DFT results

sodium niobate (space group Amm2)
functional: AM05
atomic volume: 12.4 Å³/atom
experiment: NaNbO3 (Pbcm): volume = 11.88 Å³/atom (diffraction)

MoTiCN (space group R3m)
functional: DFT-PBE
atomic volume: 10.1 Å³/atom

Zn5CdSe6 (space group P3m1)
functional: DFT-PBEsol
atomic volume: 23.3 Å³/atom

Ag2V3S6Te (space group P-62m), +2.4% uniaxial strain along [1-100]
functional: DFT-r2SCAN
atomic volume: 18.0 Å³/atom
experiment: unstrained Ag2V3S6Te (P-62m): volume = 17.74 Å³/atom (293 K, diffraction)

PbB2GeO6 (space group R-3), under biaxial strain of -3% in the (0001) plane
functional: SevenNet-0 (machine-learned potential)
atomic volume: 11.2 Å³/atom

orthorhombic tridymite (SiO2) (space group C2221), +3% uniaxial strain along [010]
functional: DFT-PBEsol
atomic volume: 15.7 Å³/atom
experiment: unstrained SiO2 (C2221): volume = 15.08 Å³/atom (diffraction)

alpha-TeVO4 (space group P21/c), +3% uniaxial strain along [100]
functional: PET-OMat-S (machine-learned potential)
atomic volume: 13.5 Å³/atom
experiment: unstrained TeVO4 (P21/c): volume = 12.78 Å³/atom (diffraction)

Be2KBO3F2 (space group R32), pressurized to 20 GPa
functional: DFT-PBEsol
atomic volume: 8.1 Å³/atom
experiment: Be2KBO3F2 (R32) at ambient pressure: volume = 11.78 Å³/atom (diffraction)

InTlGeCl3I3 (space group R3m)
functional: rev-vdW-DF2
atomic volume: 32.4 Å³/atom

WZn3N4 (space group Pmn21), under biaxial strain of -3.6% in the (100) plane
functional: PET-OMat-S (machine-learned potential)
atomic volume: 12.1 Å³/atom

HfSTe (space group P3m1), ε_[11-20] = +1%, uniaxial
functional: PBE+D3(BJ)
atomic volume: 25.3 Å³/atom

Pb2Cd4Se3Te3 (space group P3m1)
functional: PET-OMAD-S (machine-learned potential)
atomic volume: 34.4 Å³/atom

zinc-blende ZnTe, under biaxial strain of -0.8% in the (001) plane
functional: DFT-PBEsol
atomic volume: 27.7 Å³/atom
experiment: unstrained ZnTe (F-43m): volume = 28.08 Å³/atom (diffraction)

barium iron niobate (space group P4/mmm), under biaxial strain of -2% in the (001) plane
functional: PET-OMat-S (machine-learned potential)
atomic volume: 13.7 Å³/atom

Sr2ZrTiO6 (space group Fm-3m), -1% uniaxial strain along [001]
functional: MACE-MPA-0 (machine-learned potential)
atomic volume: 13.4 Å³/atom

1T-platinum ditelluride
functional: r²SCAN+rVV10
atomic volume: 25.1 Å³/atom
experiment: volume = 24.43 Å³/atom (diffraction)